formula; space group; system; functional; volume [Å³ per atom]; experiment
AuAgPd₂W₂; Imma, #74; under 12 GPa pressure; DFT (PBEsol); 14.8; -
Ga₃ZnCo₄; P4/mmm, #123; -; PET-OMat-S (machine-learned potential); 11.9; -
Pd₃Na₂O₄; Immm, #71; -; DFT (LDA); 11.7; -
6H-ZnS; -; -; DFT (LDA); 18.7; ZnS (4-layer polytype, P63mc): volume 19.81 Å³/atom (diffraction)
TaFeLaBaO₆; I-4, #82; -; SCAN+rVV10; 13.0; -
Mg₂SnPbSe₄; R3m, #160; -; DFT (PBEsol); 23.9; -
NiCoCaSi₂; I-4, #82; -; DFT (PBEsol); 14.7; -
AlGa₃In₂As₆; C222, #21; ε_biax = +3% in the (001) plane; DFT (PBEsol); 25.2; -
GaInAg₂Pt₄; P4/mmm, #123; ε_biax = +1% in the (001) plane; DFT (r2SCAN); 16.2; -
Pt₃IrW₄; Fmm2, #42; [010] axis strained uniaxially by +1.6%; DFT (PBEsol); 15.1; -
Nd2AlNO3; I4mm; -; MACE-MPA-0 (machine-learned potential); 12.4; volume 12.28 Å³/atom (diffraction)
Hg2SiS4; I-42m; -; PBEsol+D3(BJ); 22.9; -
As₄SnS₈; F-43m, #216; under 4.5 GPa pressure; DFT (PBEsol); 21.1; -
Xe; Fm-3m, #225; -; r2SCAN+D3(BJ); 61.0; -
GaCu₂PdSc₄; R-3m, #166; ε_biax = -1% in the (11-20) plane; DFT (PBEsol); 17.0; -
Nb₆Ti₇Li₂O₃₀; P3, #143; [1-100] axis strained uniaxially by -3%; DFT (r2SCAN); 11.6; -
Co₂YGe₂; I4/mmm, #139; -; PET-OMat-S (machine-learned potential); 15.9; -
27H-SiC; -; ε_biax = +1% in the (0001) plane; DFT (r2SCAN); 10.5; unstrained SiC (R3m): volume 10.34 Å³/atom (diffraction)
MgTeMoO₆; P2₁2₁2, #18; ε_biax = +2% in the (001) plane; r2SCAN+rVV10; 13.2; unstrained MgTeMoO6 (P21212): volume 13.12 Å³/atom (296 K, diffraction)
RuNi; Pm-3m, #221; -; revTPSS; 12.0; -
Al₂SiO₅; Pnnm, #58; under 4 GPa pressure; DFT (PBEsol); 10.5; Al2SiO5 (Pnnm) at ambient pressure: volume 10.70 Å³/atom (298 K, diffraction)
CSe₂; P4₂/mnm, #136; initial space group P42/mnm; PET-OMat-S+D3(BJ) (machine-learned potential); 29.9; -
TaAuLi₂Se₂S₂; Fmm2, #42; -; PET-MAD-S 1.6 (machine-learned potential); 23.5; -
AgMg₂BaSi; I4mm, #107; ε_biax = +3% in the (001) plane; DFT (PBEsol); 25.1; -
Ge₂₀H₄₆N₂O₂Zn₂; P-1, #2; -; HSE06+D3; 14.8; -
Al₆Fe₆Cu₃Mn; C2, #5; ε_biax = -0.5% in the (010) plane; PET-OMat-S (machine-learned potential); 12.0; -
C₂₀H₁₆Br₄FeS₈Se₈; P-1, #2; [010] axis strained uniaxially by -0.5%; rVV10; 15.6; -
ZnN₃; P2₁/c, #14; -; rev-vdW-DF2; 14.2; -
AlCuSTe; Ama2, #40; -; MACE-MPA-0 (machine-learned potential); 23.2; -
NaCs₂SbO₄; I-4, #82; under 0.5 GPa pressure; PET-OMat-S (machine-learned potential); 22.4; -
CuV₇; I4/mmm, #139; -; r2SCAN+rVV10; 12.9; -
ordered Al₀.₂₅In₀.₇₅Se; P1, #1; P1-ordered, unlike-pair fraction 50%; PET-MAD-S 1.6+D3(BJ) (machine-learned potential); 28.1; -